DFT results

tetragonal In3La9C2 [P4/mmm] by r²SCAN -> volume 30.2 Å³/atom
layered perovskite calcium pyroniobate [P21] by r2SCANh -> volume 12.6 Å³/atom; vs experiment: volume 12.75 Å³/atom (diffraction)
monoclinic SnLa2Te [C2/c] by r2SCAN+rVV10 -> volume 34.9 Å³/atom
cubic Ti3CBi [Pm-3m] by OFR2 -> volume 16.3 Å³/atom
chalcopyrite copper aluminum disulfide by r2SCAN+rVV10 -> volume 18.2 Å³/atom; vs experiment: volume 18.57 Å³/atom (diffraction)
inverse spinel magnesium gallate [Imma] by r2SCAN+U -> volume 10.1 Å³/atom
monoclinic NiHf2As [P21/m] by r2SCAN+rVV10 -> volume 16.9 Å³/atom
monoclinic CoMgSrN2 [C2/m] by r²SCAN -> volume 16.0 Å³/atom
orthorhombic Ti2Ge3 [Cmce] by r²SCAN -> volume 16.8 Å³/atom
orthorhombic TiHf2N [Cmmm] by r²SCAN -> volume 16.4 Å³/atom
orthorhombic Sc4Sb3S [Cmmm] by r2SCAN+rVV10 -> volume 23.2 Å³/atom
pyrochlore V2Lu2O7 [Fd-3m] by HSE06 -> volume 11.0 Å³/atom
Bi2WO6 [C2/m] by r²SCAN -> volume 13.8 Å³/atom; vs experiment: volume 14.40 Å³/atom (diffraction)
cubic AuLa4Te3 [Pm-3m] by r²SCAN -> volume 33.4 Å³/atom
monoclinic Zr5MgN6 [C2/m] by r²SCAN -> volume 11.8 Å³/atom
CsRb2BP2 [C2/c] by r2SCAN+rVV10 -> volume 33.2 Å³/atom
Ag4Ga [I4/m] by OFR2 -> volume 16.6 Å³/atom
Chevrel Mo6LiSe8 by r²SCAN -> volume 20.9 Å³/atom
orthorhombic antimony telluride (Sb2Te3) [Pnma] by HSE06+D3 -> volume 30.6 Å³/atom; vs experiment: Sb2Te3 (R-3m): volume 31.24 Å³/atom (diffraction)
orthorhombic Lu2CaO4 [Pnma] by r²SCAN -> volume 13.2 Å³/atom; vs experiment: volume 13.29 Å³/atom (diffraction)
tetragonal Cu2AgSbS4 [I-42m] by optB86b-vdW -> volume 20.9 Å³/atom
monoclinic SnOHBr [C2/m] by r2SCAN+rVV10 -> volume 18.4 Å³/atom
rhombohedral CrSiS3 [R-3] by r2SCAN+rVV10 -> volume 18.9 Å³/atom
cubic Cd6PbO8 [Fm-3m] by r²SCAN -> volume 13.9 Å³/atom
half-Heusler zirconium nickel tin by r²SCAN -> volume 19.1 Å³/atom; vs experiment: volume 19.04 Å³/atom (diffraction)
SrNb5Se8 [C2/m] by r²SCAN -> volume 21.0 Å³/atom
orthorhombic Sc2OSe2 [Pnma] by HSE06 -> volume 19.7 Å³/atom
cubic Be3ZnSe4 [P-43m] by r²SCAN -> volume 18.5 Å³/atom
Au2Al2Sn [P63/mmc] by r²SCAN -> volume 19.9 Å³/atom
cubic Re2MoTi [Fm-3m] by r²SCAN -> volume 15.1 Å³/atom
orthorhombic U3O7F [Amm2] by r2SCAN+U -> volume 15.6 Å³/atom
K2PtO2 [Immm] by r²SCAN -> volume 17.2 Å³/atom